{"formula": "AlGa7P4As4", "sg": "P-1", "xc": "DFT (PBEsol)", "formation energy [eV atom⁻¹]": -0.06}
{"formula": "trigonal ordered Ga0.75Al0.25P0.25Sb0.75(11-20) surface", "sg": "P3m1, no. 156", "case": "10.5 Å thin film", "xc": "HISS+SOC", "remark": "doubtful: this k-mesh is coarse for a metal", "ionization potential [eV]": 5.16}
{"formula": "tetragonal Ti4CuNi", "sg": "P4/mmm, no. 123", "xc": "BEEF-vdW", "DOS within ~0.4 eV of E_F [states/eV per atom]": 0.813}
{"formula": "Ni4Zn", "case": "(110) film, approximately 12 Å thick, {210} in cubic notation, with platinum replacing the outermost nickel", "xc": "hybrid DFT (HSE06)", "DOS within ~0.2 eV of E_F [states/eV per atom]": 0.227, "near-E_F spin polarization [%]": 2.58, "maximum local spin moment [μ_B]": 0.959}
{"formula": "tetragonal NiCuAl2(110) surface", "sg": "P4/mmm, no. 123", "case": "4.1 Å thin film", "xc": "DFT (r2SCAN)", "average nearest-neighbor distance [Å]": 2.458, "geometric slab thickness excluding atomic radii [Å]": 2.116, "minimum atomic pair distance r_min [Å]": 2.427}
{"formula": "hexagonal NbAuAl(11-20) surface", "sg": "P-6m2, no. 187", "case": "6.6 Å thin film", "xc": "HSE12s", "computed band gap [eV]": 0.00}
{"formula": "tetragonal Sc5Rh4Sn", "sg": "P4/mmm, no. 123", "xc": "DFT (PBEsol)", "remark": "without LO-TO splitting", "highest Γ-point phonon frequency [cm^-1]": 318}
{"formula": "cubic Cu3AsS4", "sg": "P-43m, no. 215", "case": "Te on the Cu site, 1 in every 12 substituted", "xc": "DFT (LDA)", "DOS within ~0.4 eV of E_F [states/eV per atom]": 0.421}
{"formula": "monoclinic LaBS3", "sg": "P21/m, no. 11", "xc": "TASK", "m_e* [m_0]": 1.30}
{"formula": "Sc2Cu2Bi", "sg": "P4/mbm", "case": "(101) surface, 5.0 Å film", "xc": "r2SCAN+SOC", "remark": "doubtful: it includes the strain energy of another functional's geometry", "γ_surf [J/m^2]": 1.30}
{"formula": "tetragonal SrH4N2(110) surface", "sg": "I41/amd, no. 141", "case": "9.6 Å thin film", "xc": "DFT (PBEsol)", "ionization potential [eV]": 4.20}
{"formula": "monoclinic Ti8Ir2Ga", "sg": "C2/m, no. 12", "xc": "DFT (PBEsol)", "cell volume per atom [Å3/atom]": 15.4}
{"formula": "orthorhombic Rb2LiVS4", "sg": "Fddd, no. 70", "xc": "DD-r2SCANH", "computed largest gap near E_F [eV]": 3.641, "computed energy of the lowest unoccupied state relative to the highest occupied state [eV]": 3.641}
{"formula": "tetragonal Nb2Cr", "sg": "I4/mmm, no. 139", "case": "neutral Cr vacancy defect, 27-site supercell", "xc": "r2SCAN+rVV10", "DOS within ~0.4 eV of E_F [states/eV per atom]": 0.995}
{"formula": "monoclinic K2SrZn2SeS3", "sg": "Cm, no. 8", "xc": "hybrid DFT (HSE06)", "density [g/cm3]": 3.278, "average nearest-neighbor distance [Å]": 2.627, "unit cell dimension a [Å]": 15.98, "unit-cell parameter b [Å]": 4.079, "lattice parameter c [Å]": 7.947, "interaxial angle β in the conventional cell [degrees]": 112.7}
{"formula": "HfCoSn", "sg": "P-62c", "xc": "DFT (r2SCAN)", "unit cell dimension a [Å]": 7.059, "lattice parameter c [Å]": 7.115, "experiment": "a = 7.131, c = 7.054 Å (single crystal, single-crystal X-ray diffraction)"}